* TiZrIn [P6$_3$/mmc]: PBEsol formation energy from the elements -0.26 eV per atom
* BaBiO$_3$ [R3]: PBEsol formation energy from the elements -1.82 eV per atom
* BiSb$_3$SeTe$_5$ [Cm]: LDA (remark: doubtful: it includes the strain energy of another functional's geometry) formation energy from the elements -0.14 eV per atom
* Cu$_6$Zn$_2$N [Fm$\bar{3}$m]: r2SCAN+rVV10 formation energy from the elements 0.13 eV per atom
* Zr$_2$ZnGa$_3$ [R$\bar{3}$m]: WC (remark: doubtful: it includes the strain energy of another functional's geometry) formation energy from the elements -0.57 eV per atom
* GaAl$_4$As$_4$Sb [I$\bar{4}$m2]: r2SCAN formation energy from the elements -0.50 eV per atom
* BeS [P4$_2$/mnm]: RPA@r2SCAN formation energy from the elements -1.33 eV per atom [experiment: BeS (F-43m): formation enthalpy = -233 kJ/mol (298 K, thermochemical tables)]
* Mg6ZrSn [Amm2]: PBEsol formation energy from the elements -0.06 eV per atom
* Al$_6$N$_3$PAs$_2$ [P31m]: PET-OMAD-S (machine-learned potential) formation energy from the elements -0.59 eV per atom
* ZnCd2SSe2 [P3m1]: PET-MAD-S 1.6 (machine-learned potential) formation energy from the elements -0.64 eV per atom
* RbKH$_2$ [R3m]: r2SCAN formation energy from the elements -0.25 eV per atom
* BaSr3Mg2P4 [Cm]: r2SCAN+D3(BJ) (remark: doubtful: it includes the strain energy of another functional's geometry) formation energy from the elements -1.23 eV per atom
* Sr$_2$Mg$_2$HfScPt$_4$ [C222]: r2SCAN formation energy from the elements -0.94 eV per atom
* In$_2$Ga$_4$NP$_4$As [P1]: r2SCAN formation energy from the elements -0.39 eV per atom
* Cs2Na2SeTe [P4mm]: PBEsol formation energy from the elements -1.06 eV per atom
* Ba$_2$InSi$_3$ [Cm]: rev-vdW-DF2 (remark: doubtful: it includes the strain energy of another functional's geometry) formation energy from the elements -0.34 eV per atom
* Ca3Zn2P4 [C2/m]: r2SCAN formation energy from the elements -1.02 eV per atom
* Ba$_2$SiGe [Amm2]: MACE-MPA-0 (machine-learned potential) formation energy from the elements -0.50 eV per atom
* Ba$_4$Te$_3$S [Pm$\bar{3}$m]: rMS-RPBEl formation energy from the elements -1.91 eV per atom
* Sc4RuAg3 [P4/mmm]: r2SCAN+SOC formation energy from the elements -0.41 eV per atom
* YScCu$_2$Ga$_2$ [P$\bar{3}$m1]: vdW-DF-cx formation energy from the elements -0.53 eV per atom
* TaZrCN [R3m]: HSE06 formation energy from the elements -1.22 eV per atom
* PbWF$_6$ [R$\bar{3}$]: optB86b-vdW (remark: doubtful: it includes the strain energy of another functional's geometry) formation energy from the elements -2.33 eV per atom
* As$_2$SO$_6$ [C2/c]: PBEsol formation energy from the elements -1.25 eV per atom [experiment: As2SO6 (phase not stated): formation enthalpy = -1194.3 kJ/mol (298.15 K)]
* Tl$_3$ClBr$_2$ [P$\bar{3}$m1]: LDA formation energy from the elements -1.10 eV per atom
* Er$_2$BiN$_2$ [I4/mmm]: PBEsol formation energy from the elements -0.88 eV per atom
* Sr$_2$Sb$_2$O$_2$S$_3$ [C2/m]: r2SCAN formation energy from the elements -1.72 eV per atom
* Mg$_4$TeS$_3$ [Cm]: SCAN+rVV10 formation energy from the elements -1.47 eV per atom
* TlSrFCl$_2$ [P2$_1$/m]: rVV10 formation energy from the elements -2.39 eV per atom
* monoclinic PbN3Cl [#11]: SG4 (remark: doubtful: it includes the strain energy of another functional's geometry) formation energy from the elements -0.06 eV per atom
* Sc$_2$Ni$_2$Pb [Immm]: HSE06 formation energy from the elements -0.48 eV per atom
* Ti$_3$Cu$_2$ [I4/mmm]: r2SCAN+SOC formation energy from the elements -0.08 eV per atom